2H-WS2 in P63/mmc, at 6 GPa | DFT (LDA) | cell volume per atom: 16 A^3/atom [observed: WS2 (P63/mmc) at ambient pressure: volume = 17.68 Å³/atom (diffraction)]
YCoAl2 in Cmcm | r²SCAN+SOC | cell volume per atom: 18 A^3/atom